Computed values

We ran r²SCAN on rubidium lithium hafnium telluride (Rb2Li2HfTe4) (C2/m) and found that its density is 5.093 g/cm³, its mean distance to the nearest neighbour is 2.943 Å, its lattice constant a is 16.29 Å, its lattice constant b is 4.374 Å, its lattice constant c is 8.493 Å and its β of the conventional cell is 109.7 °.
When FeCu3 (I4/mmm) is calculated with r²SCAN, the density is 8.723 g/cm³, the mean distance to the nearest neighbour is 2.544 Å, the lattice constant a is 3.626 Å, the lattice constant c is 7.137 Å and the mean distance from the Cu site to its 12 nearest neighbours is 2.551 Å.
When KIF (I4/mmm) is calculated with r²SCAN, the density is 3.687 g/cm³, the mean distance to the nearest neighbour is 2.584 Å, the lattice constant a is 4.025 Å, the lattice constant c is 20.58 Å and the mean distance from the K site to its 5 nearest neighbours is 2.799 Å.
When AuZn3 intermetallic (Pmm2) is calculated with PBEsol, the density is 11.08 g/cm³, the mean distance to the nearest neighbour is 2.685 Å, the lattice constant a is 2.864 Å, the lattice constant b is 4.330 Å, the lattice constant c is 4.750 Å and the mean distance from the Zn site to its 12 nearest neighbours is 2.751 Å.
When titanium molybdenum rhenium telluride (TiMoReTe6) (Cm) is calculated with r²SCAN+rVV10, the density is 7.731 g/cm³, the mean distance to the nearest neighbour is 2.716 Å, the lattice constant a is 17.49 Å, the lattice constant b is 3.591 Å, the lattice constant c is 8.107 Å and the β of the conventional cell is 112.4 °.
When AgMnTiSe4 (Imma) is calculated with PBEsol, the density is 5.829 g/cm³, the mean distance to the nearest neighbour is 2.521 Å, the lattice constant a is 7.364 Å, the lattice constant b is 7.615 Å, the lattice constant c is 10.70 Å and the mean distance from the Se site to its 4 nearest neighbours is 2.533 Å.
When Cs6O2ClBr (Cmmm) is calculated with r²SCAN, the density is 4.214 g/cm³, the mean distance to the nearest neighbour is 3.055 Å, the lattice constant a is 11.13 Å, the lattice constant b is 11.14 Å, the lattice constant c is 6.009 Å and the mean distance from the Cs site to its 2 nearest neighbours is 2.927 Å.
We ran r²SCAN+D3(BJ) on gallium aluminum antimonide (GaAlSb2) (P6_3mc) and found that its density is 5.114 g/cm³, its mean distance to the nearest neighbour is 2.646 Å, its lattice constant a is 4.257 Å, its lattice constant c is 14.08 Å and its mean distance from the Sb site to its first shell of neighbours is 2.652 Å.
We ran r²SCAN on barium lanthanum aluminum oxide (BaLaAl2O6) (P4/mmm) and found that its density is 6.212 g/cm³, its mean distance to the nearest neighbour is 2.071 Å, its lattice constant a is 3.858 Å, its lattice constant c is 7.652 Å and its mean distance from the Al site to its 6 nearest neighbours is 1.926 Å.
When gallium sulfide (GaS) (Fm-3m) is calculated with r²SCAN, the density is 4.761 g/cm³, the mean distance to the nearest neighbour is 2.608 Å, the lattice constant a is 5.217 Å and the mean distance from the S site to its 6 nearest neighbours is 2.608 Å. In the lab, GaS (P63/mmc) shows a density of 3.86 g/cm³ (298 K).
When nickel germanide (NiGe) (I4/mmm) is calculated with r²SCAN, the density is 7.926 g/cm³, the mean distance to the nearest neighbour is 2.370 Å, the lattice constant a is 2.970 Å, the lattice constant c is 12.48 Å and the shortest distance from Ni to another atom is 2.370 Å.
We ran r²SCAN+rVV10 on Al2P2SnO8 (P-3) and found that its density is 2.784 g/cm³, its mean distance to the nearest neighbour is 1.589 Å, its lattice constant a is 4.805 Å, its lattice constant c is 10.82 Å and its mean distance from the Al site to its 10 nearest neighbours is 3.323 Å.
When YRu3AlSn (P6/mmm) is calculated with r²SCAN, the density is 8.240 g/cm³, the mean distance to the nearest neighbour is 2.638 Å, the lattice constant a is 5.609 Å and the lattice constant c is 7.957 Å.
We ran r²SCAN+D3(BJ) on titanium tin platinum telluride (Ti2SnPtTe8) (P2/m) and found that its density is 6.883 g/cm³, its mean distance to the nearest neighbour is 2.760 Å, its lattice constant a is 7.019 Å, its lattice constant b is 3.889 Å, its lattice constant c is 12.64 Å and its β of the conventional cell is 90.89 °.
We ran r²SCAN on BaIn6Al2 intermetallic (P4/mmm) and found that its density is 6.091 g/cm³ and its mean distance to the nearest neighbour is 3.020 Å.
When alpha-B2O3 (P3_121) (initialized in the P31 phase) is calculated with r²SCAN, the density is 2.537 g/cm³, the mean distance to the nearest neighbour is 1.368 Å, the lattice constant a is 4.347 Å, the lattice constant c is 8.356 Å and the shortest distance from B to another atom is 1.366 Å. Measurements on it find a density of 2.56 g/cm³ (B2O3-I (hexagonal)) and a = 4.336, c = 8.34 Å.
We ran r²SCAN on Zr4Ti2VBi intermetallic (Amm2) and found that its density is 7.272 g/cm³, its mean distance to the nearest neighbour is 2.930 Å, its lattice constant a is 3.875 Å, its lattice constant b is 9.119 Å, its lattice constant c is 9.312 Å and its mean distance from the V site to its 14 nearest neighbours is 3.163 Å.
When HfZrNbSe6 (R3) is calculated with r²SCAN+D3(BJ), the density is 6.440 g/cm³, the mean distance to the nearest neighbour is 2.628 Å, the lattice constant a is 6.346 Å, the lattice constant c is 18.55 Å and the mean distance from the Nb site to its 6 nearest neighbours is 2.618 Å.
We ran r²SCAN on hafnium iridium silicide (HfIrSi) (P-62m) and found that its density is 14.13 g/cm³, its mean distance to the nearest neighbour is 2.557 Å, its lattice constant a is 6.414 Å, its lattice constant c is 3.945 Å and its mean distance from the Hf site to its 15 nearest neighbours is 3.004 Å.
When ZrNbGe (I4/mmm) is calculated with r²SCAN, the density is 7.642 g/cm³, the mean distance to the nearest neighbour is 2.776 Å, the lattice constant a is 3.864 Å, the lattice constant c is 14.95 Å and the mean distance from the Nb site to its 8 nearest neighbours is 2.762 Å.
We ran PBEsol on CuPS3 (C2/m) (C2/m-ordered, unlike-pair fraction 43%) and found that its density is 3.156 g/cm³, its mean distance to the nearest neighbour is 2.120 Å, its lattice constant a is 13.68 Å, its lattice constant b is 6.269 Å, its lattice constant c is 9.403 Å and its β of the conventional cell is 95.61 °.
We ran r²SCAN on hafnium niobium nickel silicide (HfNb2NiSi4) (Pm) and found that its density is 7.379 g/cm³, its mean distance to the nearest neighbour is 2.423 Å, its lattice constant a is 5.006 Å, its lattice constant b is 3.706 Å, its lattice constant c is 6.594 Å and its β of the conventional cell is 100.0 °.
We ran PBEsol on MnIrNiAl intermetallic (Pmmm) and found that its density is 10.83 g/cm³, its mean distance to the nearest neighbour is 2.544 Å, its lattice constant a is 3.186 Å, its lattice constant b is 3.968 Å, its lattice constant c is 4.038 Å and its mean distance from the Ir site to its 14 nearest neighbours is 2.726 Å.
We ran r²SCAN on TaNiP (Pnma) and found that its density is 11.74 g/cm³, its mean distance to the nearest neighbour is 2.372 Å, its lattice constant a is 6.088 Å, its lattice constant b is 3.559 Å, its lattice constant c is 7.065 Å and its mean distance from the Ni site to its 12 nearest neighbours is 2.622 Å.
When Zn3P2O8 (Cmce) is calculated with r²SCAN, the density is 4.403 g/cm³, the mean distance to the nearest neighbour is 1.622 Å, the lattice constant a is 6.144 Å, the lattice constant b is 13.39 Å, the lattice constant c is 7.080 Å and the mean distance from the Zn site to its 6 nearest neighbours is 2.282 Å. Experimentally, Zn3P2O8 (monoclinic) has a density of 4 g/cm³ (288 K).
We ran r²SCAN on Ca3Ag2AsP3 (Cm) and found that its density is 4.285 g/cm³, its mean distance to the nearest neighbour is 2.600 Å, its lattice constant a is 15.16 Å, its lattice constant b is 4.058 Å, its lattice constant c is 6.841 Å and its β of the conventional cell is 111.9 °.
When Ag2SnSiTe4 (P1) is calculated with PBEsol, the density is 6.069 g/cm³, the mean distance to the nearest neighbour is 2.626 Å, the lattice constant a is 6.867 Å, the lattice constant b is 7.032 Å and the lattice constant c is 9.907 Å.
We ran PBEsol on Co2Ni2GaSb (P-6m2) and found that its density is 9.580 g/cm³, its mean distance to the nearest neighbour is 2.398 Å, its lattice constant a is 4.108 Å, its lattice constant c is 5.061 Å and its mean distance from the Ni site to its 14 nearest neighbours is 2.666 Å.
We ran r²SCAN on Ag8Ga (I4/mmm) and found that its density is 10.05 g/cm³, its mean distance to the nearest neighbour is 2.850 Å, its lattice constant a is 8.612 Å, its lattice constant c is 4.157 Å and its mean distance from the Ga site to its 12 nearest neighbours is 2.880 Å.
When tantalum platinum silicide (TaPtSi) (Pnma) is calculated with r²SCAN, the density is 14.80 g/cm³, the mean distance to the nearest neighbour is 2.472 Å, the lattice constant a is 6.441 Å, the lattice constant b is 3.804 Å, the lattice constant c is 7.402 Å and the mean distance from the Pt site to its 12 nearest neighbours is 2.786 Å. As measured, TaPtSi (Pnma) has a = 6.399, b = 3.815, c = 7.367 Å (powder XRD, on the paper's own axes).
When NiMnSb2O8 (Cmmm) is calculated with r²SCAN, the density is 6.302 g/cm³, the mean distance to the nearest neighbour is 1.939 Å, the lattice constant a is 6.367 Å, the lattice constant b is 6.524 Å, the lattice constant c is 6.154 Å and the mean distance from the Ni site to its 6 nearest neighbours is 2.026 Å.
When TiIn3C3 (P63/mmc) is calculated with PBEsol, the density is 6.774 g/cm³, the mean distance to the nearest neighbour is 2.251 Å, the lattice constant a is 3.550 Å, the lattice constant c is 19.24 Å and the mean distance from the Ti site to its 6 nearest neighbours is 2.355 Å.